According to DFT-LDA, a thin (001)-oriented layer of MgZr (approx. thickness: 10 Å, orientation: {100} (parent cubic basis), substitution: Cd for outermost Mg) has a workfunction of 4.09 eV.
According to DFT (PBEsol), orthorhombic Y₃Co(001) (Pnma) (6.2 Å thick film) has a workfunction of 3.22 eV.
According to DFT (PBEsol), the (10-11) surface of MgSnP (R-3m) (7.6 Å film) has a workfunction of 4.18 eV.
According to HSE12s, tetragonal CoPd₃(110) (P4/mmm) (5.7 Å thick film) has a workfunction of 4.75 eV.
At the DFT (PBEsol) level, the (0001) surface of hcp Sn (P63/mmc) (16.0 Å film) (remark: doubtful) shows a workfunction of 4.28 eV. Experiment gives Sn (I41/amd) a work function of 4.42 eV.
At the DFT (PBEsol) level, orthorhombic CrRu₃(100) (Pmmn) (8.4 Å thick film) shows a workfunction of 4.87 eV.
According to r2SCAN meta-GGA, trigonal Mg₂YAs₂(0001) (P3̄m1) (13.7 Å thick film) has a workfunction of 2.09 eV.
At the PBEsol+SOC level, tetragonal Np₂Pd₂In(100) (P4/mbm) (7.5 Å thick film) (remark: not the ground state) shows a workfunction of 3.25 eV.
At the r2SCAN meta-GGA level, trigonal Co₅Pd(101̄0) (P3̄m1) (6.6 Å thick film) shows a workfunction of 4.62 eV.
At the DFT-LDA level, tetragonal YScGa(100) (P4/nmm) (10.6 Å thick film) shows a workfunction of 2.53 eV.
At the DFT (PBEsol) level, tetragonal CaPd₄P₂(001) (P4₂/mnm) (5.5 Å thick film) shows a workfunction of 4.06 eV.
At the HISS level, the (11-20) surface of Ti2PdN (R-3m) (7.3 Å film) shows a workfunction of 3.40 eV.
According to r2SCAN meta-GGA, a (001) film of CaRhSn2 (about 15 Å thick, with In for the outermost Sn) has a workfunction of 4.03 eV.
According to DFT (PBEsol), a thin (100)-oriented layer of Mg₆AuGa (approximately 7 Å in thickness, {110}-oriented with respect to the parent tetragonal axes) has a workfunction of 3.88 eV.
According to vdW-DF2, a Cl(S) center (3-fold site) in a sheet of ZrS₃ (dopant: Cl, 8.33%) (remark: doubtful) has a workfunction of 6.02 eV.
At the N12 level, orthorhombic TiTaMo₃(010) (Fmm2) (6.8 Å thick film) shows a workfunction of 4.44 eV.